First-principles data

r²SCAN run on LaPdAuSn2 [P4/nmm] finished: calculated Eg = 0.00 eV
GGA-PBEsol run on BiGa4Nb4Sb3 [I4mm], in the unit cell of Nb4Si4BiSb3 finished: density of states within about 0.4 eV of the Fermi energy = 0.468 states/eV per atom
GGA-PBEsol run on ordered Hf0.5Zr0.5Cr2 [P-3m1] finished: lowest zone-center optical phonon frequency (negative if imaginary) = 100.9 cm-1
GGA-PBEsol run on ZrB [Pnma] finished: volume = 13.2 Å^3/atom
PET-OMat-S (machine-learned potential) run on Hf2ZrVN4 [Pmmm] finished: lowest zone-center optical phonon frequency (negative if imaginary) = 76.71 cm-1
rev-vdW-DF2 run on Sn3S2Se4 [P-3m1], ordered, space group P-3m1, 17% unlike pairs finished: volume = 25.2 Å^3/atom
SevenNet-0 (machine-learned potential) run on Hf4MgN2Se [P-6m2] finished: C44 = 36.40 GPa, Hill-averaged Poisson ratio = 0.335, polycrystalline longitudinal elastic wave velocity vl = 4.045 km/s, transverse elastic wave velocity in the polycrystal = 2.013 km/s, ΘD (elastic) = 264.4 K
r²SCAN run on perovskite KZnF3 [Pm-3m], +2.4% biaxial strain in the (110) plane (remark: doubtful) finished: mh* (harmonic average over directions) = 1.158 m_e
vdW-DF2 run on Al2FeSc6 [P-62m] finished: calculated Eg = 0.00 eV
PBEsol+DMFT run on Pt4Co2Cu2Fe [Cm] finished: largest screened d-shell local moment in the paramagnetic phase = 2.705 Bohr magnetons, largest instantaneous d-shell magnetic moment = 2.888 Bohr magnetons
HSE run on VZnGa [P63/mmc], at 3 GPa finished: calculated Eg = 0.00 eV
WC run on Ga2InPdLa [Imm2] finished: density of states within about 0.2 eV of the Fermi energy = 0.483 states/eV per atom
GGA-PBEsol run on CrNb2Ta3C6 [P3m1], uniaxial [1-100] strain of -4.5% finished: lattice constant a = 3.030 Å, length of lattice vector c = 15.22 Å, ρ = 11.40 g/cc, average nearest-neighbor distance = 2.143 Å, shortest bond length from C to its first coordination sphere = 2.052 Å, longest C bond length in the first coordination shell = 2.231 Å
rev-vdW-DF2 run on Ta2Ti2SSe7 [P3m1] finished: density of states within about 0.4 eV of the Fermi energy = 0.441 states/eV per atom
DFT-LDA run on C13H12N2O2 [P-1], under biaxial strain of +2.4% in the (001) plane finished: electron effective mass = 7.67 m_e
r2SCAN+D3(BJ) run on Ga2SSeTe [Pm] finished: ρ = 5.114 g/cc, average nearest-neighbor distance = 2.409 Å, lattice constant a = 6.581 Å, b = 3.883 Å, length of lattice vector c = 9.885 Å, lattice parameter β (conventional cell) = 103.6 °
TM run on ZnSiS [P3m1], in the unit cell of HgSiS finished: calculated Eg = 0.47 eV
GGA-PBEsol run on NiPd2 [I4/mmm], opposite spins on successive (101) layers finished: density of states within about 0.4 eV of the Fermi energy = 1.802 states/eV per atom, largest on-site spin moment = 0.684 Bohr magnetons, total energy relative to the FM-initialised calculation = 74.02 meV per Ni atom
r²SCAN run on Mo2W3Ta3 [Immm], uniaxial [001] strain of -1.2% finished: calculated Eg = 0.00 eV
SevenNet-0 (machine-learned potential) run on Al2Co3 [P4/mmm], under biaxial strain of +1.5% in the (001) plane finished: elastic strain energy = 3.024 meV/atom, average in-plane stress (σxx + σyy)/2 (tensile > 0) = 2.860 GPa
TM run on TaMnC [P-62m] finished: formation energy = -0.35 eV atom⁻¹
PET-OMAD-S (machine-learned potential) run on Zn2Mg2S3Se [R3m] finished: formation energy = -1.04 eV atom⁻¹
HSE run on UGe3 [Pm-3m] finished: density of states within about 0.4 eV of the Fermi energy = 0.581 states/eV per atom
GGA-PBEsol run on Ag2HgSnS3Se [Pm] finished: volume = 25.1 Å^3/atom
GGA-PBEsol run on CoCu2Al4 [Cmmm] finished: volume = 13.5 Å^3/atom
SOGGA run on GaIn2Zn2Ge [P-1], ordered, space group P-1, 67% unlike pairs (remark: doubtful: it includes the strain energy of another functional's geometry) finished: ΔE vs. P1 order = 3.798 meV/atom
HSE run on Hg2Cu4SiGeS4Se4 [P1] finished: calculated direct gap Eg,dir = 1.087 eV
LAK run on PbGe4O9 [C2], uniaxial [100] strain of +1.2% (remark: doubtful) finished: electron effective mass = 1.93 m_e
PET-OMat-S (machine-learned potential) run on HgEu [Pm-3m], relaxed from Pnma finished: volume = 29.6 Å^3/atom; vs expt.: volume = 29.21 Å³/atom (diffraction)
HSE run on In5Sn3 [P4/mmm] (remark: doubtful: it relaxed to a cell whose proportions differ from the given one's by over 8%) finished: volume = 26.9 Å^3/atom
HSE run on SnCdNaKS4 [I-4], ordered, space group I-4, 33% unlike pairs (remark: doubtful: it includes the strain energy of another functional's geometry) finished: energy relative to the I-4 ordering with 100% unlike pairs = 122.7 meV/atom
DFT-LDA run on Sn3Ni7 [C2/m] finished: density of states within about 0.2 eV of the Fermi energy = 0.563 states/eV per atom